Calculated properties

When ZnCd3Te3Se [R3m] is calculated with HSE06 (remark: doubtful: it includes the strain energy of another functional's geometry), the formation energy referenced to the P4̄3m phases of ZnCd₃Te₄ and ZnCd₃Se₄ is 11.99 meV atom⁻¹.
When the (112̄0) facet of ilmenite-type magnesium metastannate (10.6 Å film) is calculated with LDA (remark: doubtful: it includes the strain energy of another functional's geometry), the surface energy σ is 1.86 J/m^2.
We ran r2SCAN+rVV10 on a 2D slab of 1T-platinum(IV) selenide [#164] (2 layers) and found that its EA is 4.71 eV.
Experiment gives bulk GeS (Pnma) a smallest direct gap of 1.6 eV (single crystal, room-temperature absorption). When a 2D slab of alpha-germanium(II) sulfide (2 layers) is calculated with r2SCAN, the computed minimum vertical band gap is 1.732 eV.